RbLi2F3 in Immm; AM05 (remark: doubtful: it relaxed to a cell whose proportions differ from the given one's by over 8%; without LO-TO splitting); maximum zone-center phonon frequency (no LO-TO splitting): 474 cm^-1
Au3Bi2Ga in I4/mmm, keeping the Au3SnBi2 lattice; HSE06 (remark: without LO-TO splitting); maximum zone-center phonon frequency (no LO-TO splitting): 142 cm^-1
C15 Ir2La; HSE06 (remark: without LO-TO splitting); maximum zone-center phonon frequency (no LO-TO splitting): 191 cm^-1
CaZn3O4 in P-43m; PBEsol (remark: without LO-TO splitting); maximum zone-center phonon frequency (no LO-TO splitting): 509 cm^-1
SnGe3Si6 in R3m, +2.4% biaxial strain in the (0001) plane; MACE-MPA-0 (machine-learned potential) (remark: without LO-TO splitting); maximum zone-center phonon frequency (no LO-TO splitting): 399 cm^-1
Ta4W in R-3m, under uniaxial strain of -4.5% in the [11-20] direction, other dimensions fixed; PBEsol (remark: without LO-TO splitting); maximum zone-center phonon frequency (no LO-TO splitting): 193 cm^-1
AcCsF4 in P4/mmm, +3% strain applied along the [001] axis; PBEsol (remark: without LO-TO splitting); maximum zone-center phonon frequency (no LO-TO splitting): 341 cm^-1
CoGeMg in P4/nmm, (001) in-plane biaxial strain of +1.5%; LDA (remark: without LO-TO splitting); maximum zone-center phonon frequency (no LO-TO splitting): 297 cm^-1
GeO4Sn in Pmmm; PBEsol (remark: without LO-TO splitting); maximum zone-center phonon frequency (no LO-TO splitting): 830 cm^-1
CuPdSc2 in Fm-3m, keeping the Sc2PtPd lattice; PBEsol (remark: without LO-TO splitting); maximum zone-center phonon frequency (no LO-TO splitting): 237 cm^-1
wurtzite ZnTe in P63mc, +1% biaxial strain in the (11-20) plane; HSE06 (remark: without LO-TO splitting); maximum zone-center phonon frequency (no LO-TO splitting): 173 cm^-1; vs experiment: unstrained ZnTe (zinc blende, F-43m): highest zone-centre phonon = 177 cm⁻¹ (single crystal, 300 K, off-resonance Raman)
FeGa12Ru3 in Amm2, (001) in-plane biaxial strain of +3.6%; HISS (remark: without LO-TO splitting); maximum zone-center phonon frequency (no LO-TO splitting): 351 cm^-1
Ni2In3 in P-3m1, -1.6% uniaxial strain along [11-20]; PBEsol (remark: without LO-TO splitting); maximum zone-center phonon frequency (no LO-TO splitting): 210 cm^-1
CdLuAsS in R3m, on the lattice of CdInAsS; r2SCAN (remark: without LO-TO splitting); maximum zone-center phonon frequency (no LO-TO splitting): 305 cm^-1
Br2Sn in C2/m; vdW-DF-cx (remark: without LO-TO splitting); maximum zone-center phonon frequency (no LO-TO splitting): 156 cm^-1
Al4CuIr5 in P4/mmm; PET-OMat-S (machine-learned potential) (remark: without LO-TO splitting); maximum zone-center phonon frequency (no LO-TO splitting): 424 cm^-1
LaScIn2N4 in Cmmm; PET-OMat-S (machine-learned potential) (remark: without LO-TO splitting); maximum zone-center phonon frequency (no LO-TO splitting): 579 cm^-1
AsB2Ga2P3 in Pm, keeping the Al2B2AsP3 lattice; PBEsol (remark: without LO-TO splitting); maximum zone-center phonon frequency (no LO-TO splitting): 692 cm^-1
CsO2F2 in C2/m, on the lattice of RbO2F2; PBEsol (remark: without LO-TO splitting); maximum zone-center phonon frequency (no LO-TO splitting): 1612 cm^-1
Br6CsHgSc in P312, at 1 gigapascals; PBEsol (remark: without LO-TO splitting); maximum zone-center phonon frequency (no LO-TO splitting): 252 cm^-1
Ga2TeS in P63mc, +1.6% biaxial strain in the (0001) plane; rVV10 (remark: without LO-TO splitting); maximum zone-center phonon frequency (no LO-TO splitting): 276 cm^-1
Mo3N4Zr3 in R32; HSE06 (remark: without LO-TO splitting); maximum zone-center phonon frequency (no LO-TO splitting): 633 cm^-1
Ir3RuSr8 in Pm-3m; MACE-MPA-0 (machine-learned potential) (remark: without LO-TO splitting); maximum zone-center phonon frequency (no LO-TO splitting): 130 cm^-1
Sc3PtNi2 in P4/mmm; PBEsol (remark: without LO-TO splitting); maximum zone-center phonon frequency (no LO-TO splitting): 266 cm^-1